{"formula": "neodymium oxychloride", "sg": "P4/nmm", "xc": "DFT-PBEsol", "average volume per atom [Å³/atom]": 17.5, "measured": "volume = 18.25 Å³/atom (diffraction)"}
{"formula": "H12CuSnN2O6", "sg": "P-1", "case": "+1.5% biaxial strain in the (100) plane", "xc": "r2SCAN+D3(BJ)", "average volume per atom [Å³/atom]": 7.7, "measured": "unstrained H12CuSnN2O6 (P-1): volume = 7.88 Å³/atom (diffraction)"}
{"formula": "W2Ta3N5", "sg": "Amm2", "xc": "DFT (r2SCAN)", "average volume per atom [Å³/atom]": 10.5}
{"formula": "SnAl2SrO6", "sg": "Imm2", "xc": "rigid-ion Morse (force field)", "average volume per atom [Å³/atom]": 10.5}
{"formula": "NbTaC2", "sg": "P4/mmm", "xc": "DFT-PBEsol", "average volume per atom [Å³/atom]": 11.0}
{"formula": "TiZrSi4", "sg": "Amm2", "xc": "DFT-PBEsol", "average volume per atom [Å³/atom]": 15.3}
{"formula": "molybdenum borocarbide", "sg": "I-4m2", "case": "(001) in-plane biaxial strain of -2%", "xc": "DFT-PBEsol", "average volume per atom [Å³/atom]": 9.9}
{"formula": "MoRuN2", "sg": "R-3m", "case": "at p = 8 GPa", "xc": "WC", "average volume per atom [Å³/atom]": 9.5}